Calculated properties

At the HSE06@PBE level, MoSeS [P-3m1] shows a calculated lowest direct band-gap energy E_dir of 1.303 eV.
At the GW (G0W0@PBE) level, ZnSiN2 [P3m1] (at 6 GPa) shows a calculated lowest direct band-gap energy E_dir of 1.970 eV.
According to DFT-LDA, AlCdS2Cl [P2/m] (pressurized to 4.5 GPa) has a calculated lowest direct band-gap energy E_dir of 1.775 eV.
According to HSE06 hybrid DFT, Zn3SSeTe [P3m1] has a calculated lowest direct band-gap energy E_dir of 1.304 eV.
According to GW (G0W0@PBE), rock salt CsBr [Fm-3m] has a calculated lowest direct band-gap energy E_dir of 6.738 eV. In experiments on CsBr (CsCl type, Pm-3m), the band gap is 7.3 eV (mostly low-temperature values).
According to HSE03, BaCs2Si4 [Ima2] has a calculated lowest direct band-gap energy E_dir of 1.607 eV.
At the LDA (VWN) level, AlLuO3 [I4/mcm] shows a calculated lowest direct band-gap energy E_dir of 3.924 eV.
At the HSE06@PBE level, GeBi4Te7 [P-3m1] (-1.5% uniaxial strain along [1-100]) shows a calculated lowest direct band-gap energy E_dir of 0.698 eV. Experiment gives unstrained GeBi4Te7 (P-3m1) a band gap of 0.21 eV (powder, temperature dependence of resistivity in the intrinsic region).
According to DFT (PBEsol), GaSrGeH [P3m1] has a calculated lowest direct band-gap energy E_dir of 0.345 eV.
At the HSE06 hybrid DFT level, TlScS2 [P6_3/mmc] ((10-10) in-plane biaxial strain of +1.2%) shows a calculated lowest direct band-gap energy E_dir of 2.768 eV.
At the DFT (PBEsol) level, LuBiAl2O6 [P4/mmm] (on the lattice of LaBiAl2O6) shows a calculated lowest direct band-gap energy E_dir of 2.828 eV.
At the mBJ level, ordered Cd0.5Zn0.5Te [P3m1] ((0001) in-plane biaxial strain of +0.75%) shows a calculated lowest direct band-gap energy E_dir of 1.778 eV.
At the HSE06@PBE level, CdSnO2 [P4mm] (in the SnZnO2 lattice) shows a calculated lowest direct band-gap energy E_dir of 1.539 eV.
At the TPSS level, macedonite (TiPbO3) ((110) in-plane biaxial strain of -1.5%) shows a calculated lowest direct band-gap energy E_dir of 2.123 eV.
According to DFT (PBE), rock salt CsCl has a calculated lowest direct band-gap energy E_dir of 4.870 eV. As measured, CsCl (CsCl type, Pm-3m) has a band gap of 8.3 eV (mostly low-temperature values).
At the HSE06@PBE level, Sr4As2O [I4/mmm] shows a calculated lowest direct band-gap energy E_dir of 2.050 eV.
According to GW (G0W0@PBE), GeSi2C3 [P3m1] has a calculated lowest direct band-gap energy E_dir of 3.887 eV.
At the GW (G0W0@PBEsol) level, cubic ZrBaO3 ((001) in-plane biaxial strain of -0.75%) shows a calculated lowest direct band-gap energy E_dir of 5.004 eV. In experiments on unstrained ZrBaO3 (cubic perovskite, Pm-3m), the smallest direct gap is 4.89 eV (UV-visible transmittance).
At the HSE06 hybrid DFT level, ScY2LaO6 [R3] (+2% uniaxial deformation along [11-20]) shows a calculated lowest direct band-gap energy E_dir of 5.883 eV.
According to HSE06@PBE, Rb2TeI6 [Fm-3m] has a calculated lowest direct band-gap energy E_dir of 2.207 eV.
At the DFT (PBE) level, cubic perovskite TiCaO3 shows a calculated lowest direct band-gap energy E_dir of 2.399 eV. In the lab, TiCaO3 (orthorhombic perovskite, Pnma) shows a smallest direct gap of 3.5 eV (Gamma-Gamma, approximate).
At the WC level, Ti2PbSrO6 [Pmm2] ((100) in-plane biaxial strain of +1.6%) shows a calculated lowest direct band-gap energy E_dir of 2.164 eV.
At the HSE06@PBE level, Mg2CdCaSe4 [Cm] shows a calculated lowest direct band-gap energy E_dir of 2.808 eV.
According to DFT (PBE), CdSnGe2O4 [Cm] has a calculated lowest direct band-gap energy E_dir of 1.145 eV.
According to DFT (PBE), HfSiO4 [C2] (in the GeSiO4 lattice) has a calculated lowest direct band-gap energy E_dir of 4.876 eV.
At the HSE06@PBE level, B6P [R-3m] (pressurized to 6 GPa) (remark: doubtful: the step to a band edge, which was taken from another method's bands, may not hold here) shows a calculated lowest direct band-gap energy E_dir of 3.541 eV.
At the LDA (VWN)+SOC level, cassiterite (SnO2) shows a calculated lowest direct band-gap energy E_dir of 0.832 eV. Experimentally, it has a band gap of 3.5 eV (approximate).
At the DFT-LDA level, AlInSc3N5 [I4mm] shows a calculated lowest direct band-gap energy E_dir of 0.260 eV.
At the HSE06@PBE level, PbSb2O6-type SrSb2O6 [P-31m] shows a calculated lowest direct band-gap energy E_dir of 4.663 eV.
At the HSE06@PBE level, high-temperature clinoenstatite (MgSiO3) shows a calculated lowest direct band-gap energy E_dir of 6.667 eV. Measurements on MgSiO3 (enstatite, Pbca) find a band gap of 8.8 eV (300 K, normal-incidence specular reflectance).
At the HSE06@PBE level, cubic ZnS (+1.5% uniaxial deformation along [111]) shows a calculated lowest direct band-gap energy E_dir of 3.314 eV. Measurements on ZnS (sphalerite, F-43m) find a band gap of 3.8 eV (p-type).
At the rVV10 level, ZrSe2 [P4_2/nmc] shows a calculated lowest direct band-gap energy E_dir of 0.520 eV. Measurements on ZrSe2 (P-3m1) find a smallest direct gap of 1.61 eV.